## monoclinic SnSiO₄ (space group P2₁), germanium substitutional on tin, 1 out of 6
PBEsol results
calculated width of the largest electronic gap close to EF: 3.199 eV
calculated HOMO-LUMO energy gap ΔEHL: 3.199 eV

## B2 ScRu(110) surface, thickness t = 18.2 Å
optB86b-vdW results
remark: doubtful: it includes the strain energy of another functional's geometry
surface energy: 2.18 J/m2

## tetragonal sodium zinc antimonide (NaZnSb) (space group P4/nmm), (100) face, thickness t = 8.8 Å
r2SCAN results
ionisation energy: 3.55 eV

## tetragonal SrZrO3 (space group I4/mcm)
PBEsol results
mean atomic volume: 13.7 Å³/atom
expt.: SrZrO3 (Pnma): volume = 13.79 Å³/atom (diffraction)

## rhombohedral aluminum sulfide (Al₂S₃) (space group R3̄c), (101̄1) face, thickness t = 7.5 Å
PBEsol results
ionisation energy: 6.87 eV

## TiTaNbN3 (space group Pmm2), neutral Ta-on-Ti antisite, 24-atom cell, from the pure elements
PET-MAD-S 1.6 (machine-learned potential) results
formation energy E_f: 0.80 eV

## trigonal LiCuClBr(112̄0) surface (space group P3m1), thickness t = 3.9 Å
HSE06 results
ionisation energy: 6.30 eV

## orthorhombic cadmium mercury telluride CdHg₃Te₄ (space group Pmm2), neutral tellurium self-interstitial, 32-site supercell, all Δμ = 0 relative to the elemental phases
rev-vdW-DF2 results
remark: doubtful: it includes the strain energy of another functional's geometry
formation energy E_f: 1.31 eV

## rocksalt yttrium arsenide(001) surface, thickness t = 17.2 Å
WC results
mean density of states in a window of roughly ±0.2 eV centred on EF: 0.101 states/eV per atom

## tetragonal lead tetrafluoride (PbF₄) (space group I4/mmm), sheet, 1L
PET-OMat-S+D3(BJ) (machine-learned potential) results
cleaving energy: 0.33 J/m2

## trigonal InGa₂PAs₂ (space group P3m1), selenium substitutional on arsenic (next to 1 Ga and 3 In), 12.5% Se doping
PBEsol results
cell length a: 4.058 angstrom
lattice parameter c: 10.02 angstrom
average nearest-neighbor distance at the 4-coordinate dopant site: 2.643 angstrom
relative variation of the volume per atom: 1.069 %

## hexagonal lanthanum gold tin arsenide La₂Au₂SnAs(112̄0) surface (space group P6̄m2), thickness t = 9.4 Å
PBEsol results
remark: doubtful
WF: 3.65 eV